trigonal ordered Hg$_{0.5}$Zn$_{0.5}$Se (space group P3m1, trigonal), ε_[1$\bar{1}$00] = +2.4%, uniaxial by PBEsol -> lattice constant a 4.207 Å, unit-cell parameter c 20.48 Å, crystal density 6.849 g cm⁻³, nearest-neighbor distance averaged over all atoms 2.510 Å, minimum first-shell distance around Zn 2.430 Å, distance from zinc to the furthest atom in its first coordination sphere 2.533 Å
Cs2PbSnBr6 (space group P4/m), at 4 GPa by HSEsol -> calculated E$_{gap}$ 0.69 eV
hexagonal SnO$_2$ (space group P6$_2$22, hexagonal) by PBEsol (remark: without LO-TO splitting) -> highest Γ-point phonon frequency 880 cm^-1 [lab value: SnO2 (rutile (cassiterite), P42/mnm): highest zone-centre phonon = 773 cm⁻¹ (Raman)]
tetragonal NaLi$_2$CuO$_2$ (space group I4mm, tetragonal), biaxially strained by +3% in the (001) plane by HSE06 -> calculated E$_{gap}$ 3.99 eV
rhombohedral ordered RuGe$_{0.25}$Si$_{0.75}$ (space group R3, rhombohedral), ε_[0001] = +1.2%, uniaxial by HSE06@PBE (remark: doubtful: the step to a band edge, which was taken from another method's bands, may not hold here) -> calculated smallest direct gap 0.376 eV
rhombohedral ScIn$_3$O$_6$ (space group R3, rhombohedral), ε_[0001] = -1%, uniaxial by PBEsol -> lattice constant a 5.478 Å, unit-cell parameter c 14.36 Å, crystal density 6.479 g cm⁻³, nearest-neighbor distance averaged over all atoms 2.103 Å, minimum first-shell distance around In 2.125 Å, distance from indium to the furthest atom in its first coordination sphere 2.271 Å
cubic ZnTe (space group F$\bar{4}$3m, cubic), biaxially strained by -0.75% in the (001) plane by PBE (remark: without LO-TO splitting) -> highest Γ-point phonon frequency 172 cm^-1 [lab value: unstrained ZnTe (F-43m): highest zone-centre phonon = 176.8 cm⁻¹ (inelastic neutron scattering at room temperature)]
tetragonal BiNiO$_2$S (space group P4mm, tetragonal) by PBE -> crystal density 7.112 g cm⁻³, nearest-neighbor distance averaged over all atoms 2.095 Å, lattice constant a 3.794 Å, unit-cell parameter c 5.382 Å, mean bond length between the Ni site and its 5 nearest neighbours 2.011 Å
RbKAl2Br8 (space group Cmmm) by r2SCAN+rVV10 -> lowest ω$_{opt}$(Γ) (< 0 if imaginary) -43.63 cm^-1
double perovskite Cs$_2$AgInBr$_6$ (space group Fm$\bar{3}$m, cubic), at 1.5 GPa by PBEsol -> lattice constant a 10.75 Å, crystal density 5.176 g cm⁻³, nearest-neighbor distance averaged over all atoms 2.897 Å, minimum first-shell distance around Cs 3.800 Å, distance from cesium to the furthest atom in its first coordination sphere 3.800 Å, change in cell volume -4.489 % [lab value: Cs2AgInBr6 (cubic double perovskite, Fm-3m) at ambient pressure: a = 11 Å (powder, XRD)]
rhombohedral RuRh (space group R$\bar{3}$m, rhombohedral) by r2SCAN -> avg. Fermi velocity v$_F$ 6.347 10⁵ m/s
NbN (space group Fm-3m), at 3 GPa by PBE -> calculated E$_{gap}$ 0.00 eV [lab value: NbN (δ, cubic, Fm-3m) at ambient pressure: band gap = 0 eV (a metal, no gap)]